Np3Te4 (I-43d): theory against experiment

Lattice constant a: calculated: DFT (PBEsol) 9.133 Å | lab: 9.405 Å (diffraction)
Volume: calculated: DFT-LDA 26.45 Å³/atom; MACE-MPA-0 (machine-learned potential) 28.6 Å³/atom; r2SCAN+rVV10 30.1 Å³/atom; DFT (PBEsol) 27.21 Å³/atom; DFT (r2SCAN) 30.65 Å³/atom | lab: 29.71 Å³/atom (diffraction)